According to PBEsol, Fe$_6$CoNi$_5$ (P4/mmm) (+2% biaxial strain in the (001) plane) has a spin polarization ratio near the Fermi energy of -39.64 %, a maximum local spin moment of 2.616 μ_B and a half-trace of the in-plane stress tensor (compression negative) of 4.255 GPa.
At the PBE level, Ca$_3$ZnO$_4$ (Imm2) shows a computed smallest valence-to-conduction band gap at the same k-point of 2.135 eV.
According to SevenNet-l3i5 (machine-learned potential), rock-salt SnSe (Fm-3m) has a volume of 28 A^3/atom. When it is measured, the volume is 27.27 Å³/atom (diffraction).
According to HSE06@PBE, SiO$_2$ (P2$_1$3) has a computed smallest valence-to-conduction band gap at the same k-point of 7.483 eV. In the lab, SiO2 (P42/mnm) shows an optical gap of 8.75 eV (single crystal, 290 K, optical absorption threshold).
At the PET-OMat-S (machine-learned potential) level, Si-XII shows a volume of 18 A^3/atom. As measured, Si (Fd-3m) has a volume of 20.02 Å³/atom (298 K, diffraction).
At the PET-OMat-S (machine-learned potential) level, Ag$_3$AsSe$_4$ (I-42m) shows a volume of 27 A^3/atom.
According to GW (G₀W₀@PBEsol), In$_2$AlPAs$_2$ (Cm) (at 2 GPa) has a computed smallest valence-to-conduction band gap at the same k-point of 1.214 eV.
At the PBEsol level, CoIr$_3$ (Pmmm) (on the lattice of CoCu3) shows a DOS near E$_F$ (about ±0.2 eV) of 1.006 states/eV per atom.
According to PBEsol, Hf$_2$CN (P4/mmm) has a DOS near E$_F$ (about ±0.2 eV) of 0.216 states/eV per atom and an average band velocity magnitude at E$_F$ of 9.121 10⁵ m/s.
According to PBE, wurtzite CdS (P63mc) (-0.75% biaxial strain in the (0001) plane) (remark: doubtful) has a static dielectric constant of 10. Experimentally, unstrained CdS (P63mc) has a static permittivity of 9.53 (compressional-mode transducer orientation).
At the rev-vdW-DF2 level, Rb$_4$HgP$_2$ (R-3m) shows a directional harmonic mean hole mass ⟨1/m$_h$*⟩⁻¹ of 1.869 m_0.
According to PBEsol, α-Ta5Si3 (I4/mcm) has a volume of 16 A^3/atom. When Ta5Si3 (I4/mcm) is measured, the volume is 15.76 Å³/atom (diffraction).
According to r2SCAN, Ru$_2$FeBi (Fm-3m) has a magnetic moment per atom of 1.2 Bohr magnetons per atom.
At the LDA level, β-Pb$_3$P$_2$O$_8$ (R-3m) (+3% biaxial strain in the (11-20) plane, other dimensions held) shows a computed smallest valence-to-conduction band gap at the same k-point of 3.033 eV.
According to PBE+D3(BJ), ZrTiTe4 (P-3m1) has a DOS near E$_F$ (about ±0.2 eV) of 0.405 states/eV per atom.
According to PBEsol, VO2 (Fm-3m) (at 6 GPa) has a magnetic moment per atom of 0.3 Bohr magnetons per atom.
According to PBEsol, In$_5$PAs$_4$ (R3m) has a volume of 28 A^3/atom.
At the HSEsol level, ScInN$_2$ (R-3m) shows a computed smallest valence-to-conduction band gap at the same k-point of 3.745 eV.
At the PBE+D3(BJ) level, SnCdO$_2$ (P4mm) (at 3 GPa) (remark: doubtful: the gap is so narrow that the bands may be inverted) shows a directional harmonic mean hole mass ⟨1/m$_h$*⟩⁻¹ of 0.641 m_0.
According to PBEsol, SrPbO$_3$ (Pm-3m) has a bulk modulus K of 124 GPa.
According to LDA, TiMoN2 (Pmm2) (on the lattice of CrMoN2) has a DOS near E$_F$ (about ±0.2 eV) of 0.074 states/eV per atom.
At the PET-OMat-S (machine-learned potential) level, HfSi2CGe2 (Imm2) shows a wavenumber of the lowest-lying optical phonon at the Brillouin zone centre (negative if imaginary) of 50.97 cm^-1.
According to BLYP, Au2ZnSiS4 (I-42m) has a computed smallest valence-to-conduction band gap at the same k-point of 0.402 eV.
At the SevenNet-l3i5 (machine-learned potential) level, Pd$_3$Ir (Pm-3m) shows a longitudinal wave velocity of the polycrystalline aggregate of 4.631 km/s, a transverse sound velocity v$_t$ of the polycrystalline aggregate of 2.160 km/s and a Debye temperature (elastic) of 292.4 K.
At the PBEsol level, AlGaMgO$_4$ (R3m) (+1.2% biaxial strain in the (11-20) plane) shows a volume of 10 A^3/atom.
According to PET-MAD-S 1.6 (machine-learned potential), HgZnS2 (P63mc) has a bulk modulus K of 63 GPa.
According to r2SCAN, Ga$_3$Al$_3$As$_5$Sb (Cm) (-1% biaxial strain in the (001) plane) has a longest Sb–neighbour distance in the first coordination sphere of 2.594 Å and an out-of-plane strain ε$_⊥$ for the (001) orientation of 0.474 %.
According to r²SCAN+D3(BJ), GaAlBN3 (Cm) has a lattice parameter a of 10.49 Å, a unit-cell edge length b of 2.811 Å, a c-axis length of 8.687 Å, a density ρ of 4.474 g/cm³, a mean nearest-neighbor separation of 1.707 Å and a conventional unit cell angle β of 119.9 deg.
According to MACE-MPA-0+D3(BJ) (machine-learned potential), MgZnCl$_4$ (C2/m) has a formation energy of -1.7 eV per atom.
At the PBEsol level, BaC$_2$ (P6/mmm) shows a formation energy of 1.1 eV per atom. Experimentally, BaC2 (I4/mmm) has a formation enthalpy of -74.9 kJ/mol (298.15 K).
At the r²SCAN+D4 level, SbGaSeTe$_2$ (R3m) shows a volume of 28 A^3/atom.
According to PET-OMat-S (machine-learned potential), TiVMnRu (P4mm) has a Hill shear modulus of 98.45 GPa, a Young's modulus (Voigt–Reuss–Hill average) of 255.4 GPa, an elastic constant C$_{11}$ of 402.4 GPa, an elastic constant C$_{12}$ of 108.5 GPa, an elastic constant C$_{13}$ of 116.7 GPa and an elastic constant C$_{33}$ of 400.2 GPa.